SevenNet-0 (machine-learned potential) run on BaSr5SSe3Te2 (Cm) finished: volume = 33.9 Å³/atom
DFT-r2SCAN run on wolframite NiWO4, (001) biaxial strain, ε = -2% (remark: not the ground state) finished: volume = 10.3 Å³/atom [experiment: unstrained NiWO4 (P2/c): volume = 10.65 Å³/atom (diffraction)]
DFT-HSE06 run on VZn2Al (C2/m) finished: volume = 13.9 Å³/atom
PET-MAD-S 1.6 (machine-learned potential) run on MgScPdIn (F-43m) finished: volume = 19.1 Å³/atom